SevenNet-0 (machine-learned potential) run on In3Sn2 (Fmmm), +2.4% biaxial strain in the (001) plane (remark: doubtful: it relaxed to a cell whose proportions differ from the given one's by over 8%) finished: atomic volume = 27.8 A^3/atom
SevenNet-0 (machine-learned potential) run on Hf2ZnMgO6 (R3) finished: atomic volume = 11.8 A^3/atom
AM05 run on tetragonal lead(II) titanate, P = 16 GPa finished: atomic volume = 11.3 A^3/atom; vs experimental value: PbTiO3 (P4mm) at ambient pressure: volume = 12.62 Å³/atom (298 K, diffraction)
PBEsol run on Ni2FeMn (Pmmm), +1.5% (010) biaxial strain finished: atomic volume = 11.0 A^3/atom